In experiments on Mn2CoAl (F-43m), a = 5.839 Å (polycrystal, powder XRD). When cubic Mn2CoAl (F-43m) is calculated with r2SCAN meta-GGA, the lattice parameter a is 5.906 Å, the crystallographic density D_x is 6.311 g cm⁻³, the mean distance to the closest neighbouring atom is 2.558 Å, the minimum first-shell distance around Co is 2.558 Å and the maximum first-shell Co–neighbour separation r_max is 2.558 Å. When GaAlNAs (P2221) is calculated with r2SCAN meta-GGA, the lattice parameter a is 5.030 Å, the b-axis lattice constant is 5.041 Å, the c-axis lattice parameter is 5.064 Å, the crystallographic density D_x is 4.801 g cm⁻³, the mean distance to the closest neighbouring atom is 2.097 Å and the minimum first-shell distance around Ga is 2.098 Å. In the lab, unstrained Ag2HgGeS4 (orthorhombic) shows a density of 5.629 g/cm³ (calculated from X-ray cell). We ran HSE06 hybrid DFT on tetragonal Ag2HgGeS4 (I-42m) ((001) biaxial strain, ε = -3%) and found that its lattice parameter a is 5.456 Å, its c-axis lattice parameter is 12.26 Å, its crystallographic density D_x is 5.616 g cm⁻³, its mean distance to the closest neighbouring atom is 2.348 Å, its minimum first-shell distance around Ge is 2.225 Å and its maximum first-shell Ge–neighbour separation r_max is 2.225 Å. When cubic MgRh2Si (Fm-3m) is calculated with r2SCAN meta-GGA, the lattice parameter a is 5.951 Å, the crystallographic density D_x is 8.138 g cm⁻³ and the mean distance to the closest neighbouring atom is 2.577 Å.